Computed values

formula, symmetry, case, functional, result, experimental value
BaGa2Si2O8, #147, -, PBEsol, density ρ 3.878 g/cc; average distance from each atom to its closest neighbor 1.735 angstrom; lattice constant a 5.330 angstrom; cell length c 8.021 angstrom; average Ga-site bond length (4 nearest neighbors) 1.833 angstrom, -
HfAs, #225, -, PBE, density ρ 10.53 g/cc; average distance from each atom to its closest neighbor 2.714 angstrom; lattice constant a 5.427 angstrom; average As-site bond length (6 nearest neighbors) 2.714 angstrom, -
AlPb2TaO6, #25, -, r2SCAN, density ρ 9.735 g/cc; average distance from each atom to its closest neighbor 2.072 angstrom; lattice constant a 3.953 angstrom; b 7.836 angstrom; cell length c 3.956 angstrom; average Al-site bond length (6 nearest neighbors) 1.961 angstrom, -
ZrNiSi4, #13, -, PBEsol, density ρ 4.798 g/cc; average distance from each atom to its closest neighbor 2.296 angstrom; lattice constant a 5.490 angstrom; b 5.137 angstrom; cell length c 6.595 angstrom; conventional unit cell angle β 102.6 degrees, -
HfMo2WN2, #99, -, PBEsol, density ρ 13.14 g/cc; average distance from each atom to its closest neighbor 2.156 angstrom; lattice constant a 3.086 angstrom; cell length c 7.727 angstrom; mean first-shell distance at the Mo site 2.150 angstrom, -
copper monosulfide, #131, -, PBEsol, density ρ 4.555 g/cc; average distance from each atom to its closest neighbor 2.266 angstrom; lattice constant a 3.430 angstrom; cell length c 5.926 angstrom; average S-site bond length (4 nearest neighbors) 2.266 angstrom, "CuS (covellite, P63/mmc): density 4.7 g/cm³"
LaLuAl2O6, #155, -, r2SCAN, density ρ 7.378 g/cc; average distance from each atom to its closest neighbor 1.980 angstrom; lattice constant a 5.303 angstrom; cell length c 12.86 angstrom; average Lu-site bond length (3 nearest neighbors) 2.243 angstrom, -
MnRuSn4, I422, -, PBE, density ρ 8.682 g/cc; average distance from each atom to its closest neighbor 2.808 angstrom; lattice constant a 6.633 angstrom; cell length c 5.484 angstrom; average Ru-site bond length (10 nearest neighbors) 2.821 angstrom, -
L12 AuCu3, Pm-3m, +2% uniaxial strain along [001], PBEsol, density ρ 12.51 g/cc; average distance from each atom to its closest neighbor 2.606 angstrom; shortest bond length from Au to its first coordination sphere 2.606 angstrom; maximum first-shell Au–neighbour separation r_max 2.642 angstrom; mean ε_trans -0.770 %, -
Bi2Os2O7, Fd-3m, +0.75% biaxial strain in the (001) plane, r2SCAN, density ρ 10.74 g/cc; average distance from each atom to its closest neighbor 2.075 angstrom; shortest bond length from Os to its first coordination sphere 2.006 angstrom; maximum first-shell Os–neighbour separation r_max 2.012 angstrom; perpendicular strain ε_⊥ along the (001) normal -0.698 %, -
AuScTe2, #164, -, r2SCAN, density ρ 7.942 g/cc; average distance from each atom to its closest neighbor 2.961 angstrom; lattice constant a 4.248 angstrom; cell length c 6.651 angstrom; average Sc-site bond length (6 nearest neighbors) 2.959 angstrom, -
indium oxychloride, #70, -, PBE, density ρ 5.493 g/cc; average distance from each atom to its closest neighbor 2.317 angstrom; lattice constant a 7.609 angstrom; b 9.594 angstrom; cell length c 11.02 angstrom; average Cl-site bond length (2 nearest neighbors) 2.562 angstrom, InOCl (Pmmn): density 4.64 g/cm³
SrAg2Si2, #139, -, PBEsol, density ρ 6.105 g/cc; average distance from each atom to its closest neighbor 2.631 angstrom; lattice constant a 4.342 angstrom; cell length c 10.38 angstrom; average Sr-site bond length (16 nearest neighbors) 3.334 angstrom, "density 5.94 g/cm³ (ThCr2Si2 type, X-ray density, X-ray diffraction), a = 4.38, c = 10.48 Å"
PtIrGe, #216, -, PBEsol, density ρ 16.03 g/cc; average distance from each atom to its closest neighbor 2.492 angstrom; lattice constant a 5.755 angstrom; average Ir-site bond length (8 nearest neighbors) 2.685 angstrom, -
CrFeIr4Ge2, #166, -, PBEsol, density ρ 15.30 g/cc; average distance from each atom to its closest neighbor 2.512 angstrom; lattice constant a 4.231 angstrom; cell length c 21.46 angstrom; mean first-shell distance at the Ir site 2.714 angstrom, -
ZrAu2, I4/mmm, -, PBE, density ρ 14.09 g/cc; average distance from each atom to its closest neighbor 2.931 angstrom; lattice constant a 3.595 angstrom; cell length c 8.852 angstrom; average Zr-site bond length (10 nearest neighbors) 2.944 angstrom, a = 3.53 Å (MoSi2 type)
ordered In0.25Ga0.75Sb, #156, -, r2SCAN, density ρ 5.522 g/cc; average distance from each atom to its closest neighbor 2.691 angstrom; lattice constant a 4.399 angstrom; cell length c 29.11 angstrom; average Sb-site bond length (4 nearest neighbors) 2.707 angstrom, -
AlBCTe, #156, -, rVV10, density ρ 4.654 g/cc; average distance from each atom to its closest neighbor 2.198 angstrom; lattice constant a 2.898 angstrom; cell length c 8.700 angstrom; average Te-site bond length (3 nearest neighbors) 2.898 angstrom, -
BaFe2HfO6, #155, -, PBEsol, density ρ 7.817 g/cc; average distance from each atom to its closest neighbor 2.003 angstrom; lattice constant a 5.417 angstrom; cell length c 13.13 angstrom; average Ba-site bond length (3 nearest neighbors) 2.496 angstrom, -
Ba2ScRuO6, #225, -, PBEsol, density ρ 6.433 g/cc; average distance from each atom to its closest neighbor 2.154 angstrom; lattice constant a 8.110 angstrom; average Sc-site bond length (6 nearest neighbors) 2.097 angstrom, "a = 8.121 Å (powder, combined neutron and synchrotron X-ray Rietveld refinement)"
Cu2GeSTe2, #156, -, PBEsol, density ρ 7.015 g/cc; average distance from each atom to its closest neighbor 2.602 angstrom; lattice constant a 3.775 angstrom; cell length c 9.341 angstrom; mean first-shell distance at the Cu site 2.609 angstrom, -
PbMnCl6, #51, -, rVV10, density ρ 3.694 g/cc; average distance from each atom to its closest neighbor 2.597 angstrom; lattice constant a 6.443 angstrom; b 10.76 angstrom; cell length c 6.159 angstrom; average Mn-site bond length (6 nearest neighbors) 2.440 angstrom, -
hafnium germanate, #113, -, PBE, density ρ 7.769 g/cc; average distance from each atom to its closest neighbor 1.953 angstrom; lattice constant a 4.668 angstrom; cell length c 6.181 angstrom; average Hf-site bond length (6 nearest neighbors) 2.081 angstrom, -
ordered Ga0.5In0.5P0.25Sb0.75, #160, -, PBEsol, density ρ 5.407 g/cc; average distance from each atom to its closest neighbor 2.623 angstrom; lattice constant a 4.352 angstrom; cell length c 42.99 angstrom; average In-site bond length (4 nearest neighbors) 2.732 angstrom, -
In4PN3, P-43m, -, PBEsol, density ρ 6.245 g/cc; average distance from each atom to its closest neighbor 2.233 angstrom; lattice constant a 5.211 angstrom; average In-site bond length (4 nearest neighbors) 2.261 angstrom, -
AgWO3, Pm-3m, -, PBEsol, density ρ 9.623 g/cc; average distance from each atom to its closest neighbor 2.103 angstrom; lattice constant a 3.885 angstrom; average Ag-site bond length (12 nearest neighbors) 2.747 angstrom, -
Fe2CoPdB2, #8, -, PBEsol, density ρ 8.728 g/cc; average distance from each atom to its closest neighbor 2.094 angstrom; lattice constant a 7.157 angstrom; b 4.374 angstrom; cell length c 5.095 angstrom; conventional unit cell angle β 134.6 degrees, -
dicobalt silicide, #194, -, r2SCAN, density ρ 7.813 g/cc; average distance from each atom to its closest neighbor 2.287 angstrom; lattice constant a 3.851 angstrom; cell length c 4.830 angstrom; mean first-shell distance at the Co site 2.475 angstrom, "Co2Si (α (orthorhombic), Pnma): density 7.42 g/cm³"
B2 CoAl, Pm-3m, -1% biaxial strain in the (001) plane, PBE, density ρ 6.223 g/cc; average distance from each atom to its closest neighbor 2.460 angstrom; shortest bond length from Co to its first coordination sphere 2.460 angstrom; maximum first-shell Co–neighbour separation r_max 2.460 angstrom; perpendicular strain ε_⊥ along the (001) normal 0.939 %, unstrained CoAl (Pm-3m): density 6.1 g/cm³
rock-salt vanadium mononitride, -, -, PBE, density ρ 6.167 g/cc; average distance from each atom to its closest neighbor 2.060 angstrom; lattice constant a 4.120 angstrom; average V-site bond length (6 nearest neighbors) 2.060 angstrom, "density 6 g/cm³, a = 4.136 Å (powder X-ray diffraction)"
BiTaPI, P3m1, -, PBE+D3(BJ), density ρ 9.426 g/cc; average distance from each atom to its closest neighbor 2.841 angstrom; lattice constant a 3.510 angstrom; cell length c 27.13 angstrom; mean first-shell distance at the Ta site 2.639 angstrom, -
ordered HfSe0.5S0.5, #44, -, r2SCAN, density ρ 10.71 g/cc; average distance from each atom to its closest neighbor 2.643 angstrom; lattice constant a 3.448 angstrom; b 7.045 angstrom; cell length c 5.976 angstrom; average Hf-site bond length (6 nearest neighbors) 2.659 angstrom, -